First-principles data

formula; symmetry; case; method; average volume per atom [Å^3/atom]; expt.
Cr3Si-type Nb₃Rh; -; -; DFT (PBEsol); 16.6; volume = 16.73 Å³/atom (diffraction)
Al3 Ru1 Ta1 Ti1; Amm2, no. 38; -; HSEsol; 15.0; -
WRu3Cu2; P4/mmm; -; r2SCAN+SOC; 13.4; -
Ag1 Mg4 Rh1; P4/mmm, no. 123; pressure: 4.5 GPa; DFT (r2SCAN); 16.9; -
rock-salt VC; Fm-3m; -; PET-OMAD-S (machine-learned potential); 8.7; volume = 9.14 Å³/atom (diffraction)
Cu2 Ru1 Ta1; I4/mmm, no. 139; -; SCAN; 13.3; -
BaCaZnIn; F-43m; -; vdW-DF-cx; 30.5; -
Ta2V3Cu; R-3m; -; DFT (r2SCAN); 14.6; -
B1 Mn2; I4/mcm, no. 140; -; DFT (PBEsol); 8.5; volume = 9.29 Å³/atom (diffraction)
Dy1 Na1 S2; R-3m, no. 166; +2% equibiaxial strain in (11-20); DFT (PBEsol); 22.7; -
Al3 As2 In2 Sb3; Imm2, no. 44; -; DFT (PBEsol); 28.6; -
ordered BaSe₀.₂₅Te₀.₇₅; Cmmm, no. 65; +0.8% equibiaxial strain in (001); DFT (r2SCAN); 42.6; -